Within r2SCAN, a (110)-oriented surface of orthorhombic ZrGeTe4 (Cmc21) (t_film = 7.7 Å) is found to have an ionization potential (IP) of 4.9 eV. Within rev-vdW-DF2, a (11-20)-oriented surface of rhombohedral In5P3As2 (R3m) (t_film = 8.4 Å) is found to have an ionization potential (IP) of 5.2 eV. Within PBEsol, a (010)-oriented surface of monoclinic Cs2AuCuO2 (C2/m) (t_film = 5.8 Å) is found to have an ionization potential (IP) of 2.1 eV. Within HSE06+D3(BJ), a sheet of Sb2S3 is found to have an ionization potential (IP) of 5.7 eV. A (10-10)-oriented surface of wurtzite AlP (t_film = 10.0 Å) was studied in PBE+D3(BJ), where its ionization potential (IP) equals 5.7 eV. Within PBE+D3(BJ), a two-dimensional structure of alpha-Bi2Te3 (N = 2 layers) is found to have an ionization potential (IP) of 5.0 eV. Measurements on Bi2Te3 (R-3m) find an ionisation energy of 5.3 eV (photoemission threshold). Within PBEsol, a (11-20)-oriented surface of trigonal CuInSe2 (P3m1) (t_film = 4.1 Å) is found to have an ionization potential (IP) of 5.1 eV. Experiment gives CuInSe2 (I-42d) an ionisation energy of 5.65 eV (single crystal, (011) face, photoelectron spectroscopy). The (001) surface of C (Ia-3) (4.5 Å film, hydrogen-capped) was studied in PBEsol, where its ionization potential (IP) equals 3.9 eV.